Computed values

At the r²SCAN level, Mg$_3$Ag$_5$ [P$\bar{4}$m2, No. 115] shows a density of 7.14 g/cm³, an energy above competing phases of 20 meV/atom, a cohesive energy of 2.59 eV/atom and a states at Fermi level of 0.30 per eV per atom.

According to an estimate of Ce³⁺'s light (r2SCAN+U ΔSCF and a learned potential's force constants), La$_{12}$OCl$_{34}$ [Pm, No. 6] has an estimated Stokes shift of Ce³⁺ of 0.10 eV and an estimated width of each of Ce³⁺'s two emission bands at 300 K of 127 meV.

At the r2SCAN+rVV10 level, CsNbWN4 [R-3m] shows a theoretical band gap of 2.00 eV.

At the r2SCAN+rVV10 level, RbNa$_7$(C$_2$O$_4$)$_4$ [P1, No. 1] shows a formation energy of -1.66 eV/atom.

According to r²SCAN, TiV$_2$C$_2$ [P$\bar{3}$m1, No. 164] has a density of 5.38 g/cm³, a cohesive energy of 6.52 eV/atom and a states at Fermi level of 0.63 per eV per atom.

According to r2SCAN+rVV10, OsInGa$_2$ [P4$_2$/mnm, No. 136] has a formation energy of -0.14 eV/atom.

According to HSE, Cs$_2$Cu$_2$MgI$_3$Br$_3$ [P2$_1$/m, No. 11] has a theoretical band gap of 3.18 eV.

According to r²SCAN, a HfMnAs$_2$(0001) slab [P3m1, No. 156] (remark: may be polar) has a surface energy of 0.70 J/m2.

At the r²SCAN level, a PtSiSb(001) slab [Pbca, No. 61] shows a work function of 5.03 eV.

At the r2SCAN+rVV10 level, ScS (scandium monosulfide) [P6$_3$/mmc, No. 194] shows a volume of 17.6 Å³/atom. When ScS (Fm-3m) is measured, the volume is 17.23 Å³/atom (diffraction).

According to r²SCAN, TiTaNbMo$_2$Tc$_2$ [R3m, No. 160] has a density of 10.60 g/cm³, an energy above competing phases of 31 meV/atom, a cohesive energy of 6.49 eV/atom and a states at Fermi level of 0.36 per eV per atom.

At the r²SCAN level, Sr3YbO4 [Pm-3m] shows a volume of 16.4 Å³/atom.

At the r²SCAN level, Sc$_{17}$Ti$_4$Ta$_4$C$_{21}$ [P$\bar{1}$, No. 2] shows a density of 5.25 g/cm³, an energy above competing phases of 41 meV/atom, a cohesive energy of 6.78 eV/atom and a states at Fermi level of 0.20 per eV per atom.

At the HSE level, Cu$_2$ZnSiTe$_4$ [Pc, No. 7] shows a volume of 27.0 Å³/atom.

At the r2SCAN+rVV10 level, Hg$_3$As$_4$O$_{12}$I$_2$ [C2/c, No. 15] shows a theoretical band gap of 1.50 eV.

According to HSE, Zr2Si2Te3S4 [P-1] has a theoretical band gap of 0.49 eV.